DFT results

Task: estimate the PBE0 result for BeCO3 [Ama2, orthorhombic].
Answer: theoretical energy band gap 8.85 eV

Task: estimate the r²SCAN result for YLiCs2Sb2 [Ibam, orthorhombic].
Answer: theoretical energy band gap 1.38 eV

Q: What does HSE give for Cu3KSe2 [C2/m, monoclinic]?
A: The theoretical energy band gap is 1.04 eV.

Task: estimate the r²SCAN result for Ru2PrP2 [I4/mmm, tetragonal] (remark: 4f levels left out).
Answer: theoretical energy band gap 0.00 eV

Q: What does HSE give for WBaO4 [Cmc21, orthorhombic]?
A: The theoretical energy band gap is 3.63 eV.

Q: What does r2SCAN+U give for NiF4 [I4/mmm, tetragonal]?
A: The theoretical energy band gap is 0.00 eV.

Q: What does HSE give for Rb2MgCdH6 [Fm-3m]?
A: The theoretical energy band gap is 1.41 eV.

Q: What does GW (G0W0@r2SCAN) give for RhLiSiO4 [Imma, orthorhombic] (start: r²SCAN)?
A: The theoretical energy band gap is 3.84 eV.

Q: What does HSE give for AuAgK2S2 [Pmma, orthorhombic]?
A: The theoretical energy band gap is 3.05 eV.

Task: estimate the DD-RSH-CAM result for Mg2PN3 [Cc, monoclinic].
Answer: theoretical energy band gap 5.81 eV
As measured, Mg2PN3 (Cmc21) has a band gap of 5.0 eV (powder, diffuse reflectance).

Q: What does HSE give for LiRuF6 [R-3]?
A: The theoretical energy band gap is 3.60 eV.

Q: What does HSE give for In2Rb2H3 [C2/m, monoclinic]?
A: The theoretical energy band gap is 0.91 eV.

Q: What does HSE give for CuAgF5 [P-1, triclinic]?
A: The theoretical energy band gap is 2.22 eV.

Q: What does HSE give for ZnSiP2 [P-4m2]?
A: The theoretical energy band gap is 1.45 eV.
When ZnSiP2 (chalcopyrite, I-42d) is measured, the band gap is 2.07 eV (pseudodirect).

Q: What does r²SCAN give for HoZrN2 [R-3m] (remark: 4f levels left out)?
A: The theoretical energy band gap is 0.00 eV.

Task: estimate the GGA-PBE result for BeTaB [P63/mmc, hexagonal].
Answer: theoretical energy band gap 0.00 eV

Task: estimate the r2SCAN+rVV10 result for Pd2PbO6 [P-31m, trigonal].
Answer: theoretical energy band gap 0.11 eV

Task: estimate the r2SCAN+rVV10 result for Cs2Rb7Br9 [Amm2].
Answer: theoretical energy band gap 4.11 eV

Q: What does HSE give for Nb3Cl8 [P3m1, trigonal]?
A: The theoretical energy band gap is 1.15 eV.
Experiment gives Nb3Cl8 (P-3m1) an optical gap of 1.12 eV (100 nm, optical absorption peak).

Q: What does GW (G0W0@HSE06) give for BaBiF6 [C2]?
A: The theoretical energy band gap is 4.13 eV.

Q: What does HSE give for Al3AgTe5 [P-4, tetragonal]?
A: The theoretical energy band gap is 1.47 eV.

Q: What does HSE give for PdK3P2I [P21/m, monoclinic]?
A: The theoretical energy band gap is 1.90 eV.

Q: What does r2SCAN+rVV10 give for Sr2MgWO6 [I4/m]?
A: The theoretical energy band gap is 3.45 eV.
In experiments on it, the optical gap is 3.6 eV (onset of absorption, approximate).

Q: What does DD-r2SCANH with spin-orbit coupling give for InLiRb2F6 [Fm-3m, cubic]?
A: The theoretical energy band gap is 11.30 eV.